Calculated properties

Calculations on L21 AlCo2Fe (+1.5% uniaxial strain along [001], other dimensions held) with vdW-DF-cx yield a mean Fermi velocity of 5.976 10⁵ m/s and a largest spin moment on one atom of 2.793 μB. Experiment gives CoFe0.5Al0.5 (Pm-3m) an ordered moment of 2.68 μB (film, 10 nm, for Fe, 300 K, XMCD sum rules).
Calculations on monoclinic zirconium titanium nitride (Zr2TiN3) in C2/m (-1.6% uniaxial strain along [010]) with GGA-PBE yield a density of states within about 0.4 eV of the Fermi level of 0.370 states/eV per atom, an energy relative to the unstrained cell of 3.358 meV/atom and a uniaxial stress, positive in tension of -5.915 GPa.
Calculations on monoclinic AgGeLiS3 in P2_1 with r²SCAN yield a volume of 21.2 Å³ per atom.
With r²SCAN, we obtain for monoclinic indium gallium aluminum phosphide (In3Ga2AlP6) in Cm (+2% uniaxial strain along [100]) a hole mass (harmonic mean over directions) of 0.233 m_e, an energy relative to the unstrained cell of 3.650 meV/atom and a uniaxial stress, positive in tension of 2.615 GPa.
Calculations on rhombohedral AlAsGaSb in R3m (-1% uniaxial strain along [0001]) with DFT-LDA yield a calculated band gap of 0.45 eV.
With rev-vdW-DF2, we obtain for WNbSe4 in P-6m2 a density of 7.724 g/cm³, a mean distance to the nearest neighbour of 2.576 Å, a lattice constant a of 3.373 Å, a lattice constant c of 12.93 Å and a mean distance from the Nb site to its 6 nearest neighbours of 2.592 Å.
Calculations on monoclinic ordered Al1.5Ga0.5O3 in Cm (+4.5% biaxial strain in the (010) plane, other dimensions held) with PET-OMAD-S (machine-learned potential) yield an energy relative to the unstrained cell of 50.48 meV/atom and a mean in-plane stress, positive in tension of 16.65 GPa.
Calculations on orthorhombic yttrium tantalum niobium oxide (Y2TaNbO8) in C222 (at 3 GPa) with HSE06@PBE yield a calculated smallest direct gap of 4.055 eV.
Calculations on calcite-type AlBO3 in R-3c with HSE06@PBE yield a calculated smallest direct gap of 8.112 eV.
Calculations on monoclinic scandium aluminum oxide (ScAl3O6) in Cm with GGA-PBEsol yield a calculated band gap of 4.14 eV.
With rev-vdW-DF2, we obtain for tetragonal LiBr (lithium bromide) in I4/mmm (remark: without LO-TO splitting) a top optical phonon of 257 cm⁻¹. In the lab, LiBr (Fm-3m) shows a highest zone-centre phonon of 170 cm⁻¹ (film, far-infrared transmission).
Calculations on tetragonal AsLiO4Zn in I-4 with PET-OMat-S (machine-learned potential) yield a shear modulus (Hill average) of 22.84 GPa, a Young's modulus (Hill average) of 60.11 GPa, an elastic constant C11 of 73.39 GPa, an elastic constant C12 of 35.85 GPa, an elastic constant C13 of 49.95 GPa and an elastic constant C33 of 75.16 GPa.
With GGA-PBE, we obtain for tetragonal PbPt5Sb in P4/mmm a density of states within about 0.2 eV of the Fermi level of 0.682 states/eV per atom.
With PBEsol+D3, we obtain for gray selenium (Se) (-1.6% biaxial strain in the (0001) plane) a lowest optical phonon at the zone centre (negative if imaginary) of 136.8 cm⁻¹.
Calculations on GaP (gallium(III) phosphide) (at 3 GPa) with PET-OMAD-S (machine-learned potential) yield a volume of 19.4 Å³ per atom. In experiments on GaP (F-43m) at ambient pressure, the volume is 20.24 Å³/atom (diffraction).
With r²SCAN+D3(BJ), we obtain for tetragonal Sb2Te in P4/nmm a density of states within about 0.2 eV of the Fermi level of 0.455 states/eV per atom.